DFT results

| crystal | space group | method | volume per atom [Å³/atom] | measured |
|---|---|---|---|---|
| Zr2MoO7 | P2_1/c, monoclinic | r²SCAN+rVV10 | 12 | - |
| CaGa2Te4 | P-3m1, trigonal | r2SCAN meta-GGA | 34 | - |
| Co5Al2Te3 | P2_1/m, monoclinic | r²SCAN+rVV10 | 17 | - |
| V2Cr3Si | P-3m1 | r2SCAN meta-GGA | 13 | - |
| Ge3Se7 | C2 | r²SCAN+rVV10 | 28 | - |
| RuO3 | Cmcm | r²SCAN+rVV10 | 11 | - |
| Ca3TiO5 | P1 | r2SCAN meta-GGA | 14 | - |
| GeTaSe4 | Cmc21 | r²SCAN+rVV10 | 23 | - |
| GeBPO5 | C2/c, monoclinic | r²SCAN+rVV10 | 12 | - |
| Ca6GaGeN2 | Fm-3m, cubic | DFT (PBEsol) | 22 | - |
| LaAl4 | I4/mmm, tetragonal | r2SCAN meta-GGA | 21 | - |
| Cs2KCoH6 | Fm-3m, cubic | r2SCAN meta-GGA | 16 | - |
| Cs2ZnSb2Te5 | Pnma, orthorhombic | HSEsol | 37 | - |
| LaVMn2 | Cmcm, orthorhombic | r2SCAN meta-GGA | 21 | - |
| HfTi2Se4 | Pnnm | r²SCAN+rVV10 | 20 | - |
| Mg5Si | P4/nmm | r2SCAN meta-GGA | 22 | - |
| Ni2PtO4 | Pbam, orthorhombic | r²SCAN+U | 11 | - |
| NdCrOTe | P4/nmm, tetragonal | r2SCAN meta-GGA | 21 | - |
| ThCo3 | Cmcm | r2SCAN meta-GGA | 16 | - |
| ThC | P63/mmc | r2SCAN meta-GGA | 19 | ThC (Fm-3m): volume 24.46 Å³/atom (diffraction) |
| Na2W4O13 (sodium tetratungstate) | C2/m, monoclinic | r2SCAN meta-GGA | 14 | - |
| Ni4Pd5Au3 | P4/mmm, tetragonal | r2SCAN meta-GGA | 14 | - |
| Ni2Cu3Bi3 | Cmcm | r²SCAN+rVV10 | 17 | - |
| Be3P2 (beryllium phosphide) | P-3m1, trigonal | r2SCAN meta-GGA | 13 | - |